| formula | space group | case | functional | remark | formation energy per atom [eV atom⁻¹] | expt. |
|---|---|---|---|---|---|---|
| ZrTiZnGa | I-4m2 | - | r²SCAN+D3(BJ)-ATM | - | -0.42 | - |
| K2Li2HfSe4 | C2/m | - | HSE06 | - | -1.47 | - |
| orthorhombic InGa$_{3}$AlP$_{5}$ | Imm2 | - | PET-MAD-S 1.6 (machine-learned potential) | - | -0.52 | - |
| cubic PtZn$_{7}$ | Fm$\bar{3}$m | - | PBEsol | - | -0.16 | - |
| HfNb5C4 | C2/m | - | HSE06 | doubtful: it includes the strain energy of another functional's geometry | -0.70 | - |
| HfTaSe | P4/nmm | sheet, 1 layer | vdW-DF3-opt2 | doubtful: it includes the strain energy of another functional's geometry | -0.72 | - |
| tetragonal AgIn$_{3}$Sb$_{2}$Te$_{2}$ | P$\bar{4}$m2 | - | SevenNet-l3i5 (machine-learned potential) | - | -0.22 | - |
| LuCuO2 | R-3m | - | AM05 | doubtful: it includes the strain energy of another functional's geometry | -2.31 | - |
| monoclinic Mg$_{2}$Y$_{2}$Rh$_{4}$SnSi$_{3}$ | Cm | - | PET-OMat-S (machine-learned potential) | - | -0.81 | - |
| rhombohedral Ni$_{2}$Se$_{3}$ | R$\bar{3}$c | - | LDA | doubtful: it includes the strain energy of another functional's geometry | -0.33 | - |
| ScZrSnC | P63mc | - | HSE06 | doubtful: it includes the strain energy of another functional's geometry | -0.88 | - |
| monoclinic Li$_{6}$Ce$_{2}$Bi$_{3}$As | Cm | - | PET-OMat-S (machine-learned potential) | - | -0.70 | - |
| monoclinic Y$_{2}$CoIr$_{2}$Rh | C2/m | - | SOGGA11 | - | -0.72 | - |
| orthorhombic HfZr$_{2}$TiSi$_{8}$ | Amm2 | - | r2SCAN | - | -0.60 | - |
| HgMg2SSeTe | Cm | - | LDA | doubtful: it includes the strain energy of another functional's geometry | -0.88 | - |
| TlSe-type InGaSe$_{2}$ | - | - | LDA | - | -0.51 | - |
| tetragonal Na$_{2}$CrO$_{4}$ | I$\bar{4}$2m | - | r²SCAN+rVV10 | - | -2.02 | Na2CrO4 (Cmcm): formation enthalpy = -1342.2 kJ/mol (298 K) |
| triclinic Y$_{4}$Al$_{3}$GaO$_{12}$ | P$\bar{1}$ | - | r2SCAN | - | -3.53 | - |
| tetragonal Sr$_{4}$RhAu | P4/mmm | - | LAK | doubtful: it includes the strain energy of another functional's geometry | -0.40 | - |
| orthorhombic YCoSn | Pnma | - | PBEsol | - | -0.55 | - |
| orthorhombic Pd$_{2}$In | Pnma | - | optPBE-vdW | doubtful: it includes the strain energy of another functional's geometry | -0.46 | formation enthalpy = -181.2 kJ/mol, or -0.6261 eV/atom (powder, 320 K, liquid-tin solution calorimetry) |
| Zr3TaW8 | P3m1 | - | PBEsol | - | -0.06 | - |
| MgZr2N3 | Pnma | - | mBEEF | doubtful: it includes the strain energy of another functional's geometry | -1.68 | - |
| cubic WRu$_{12}$ | Im$\bar{3}$ | - | PBEsol | - | 0.28 | - |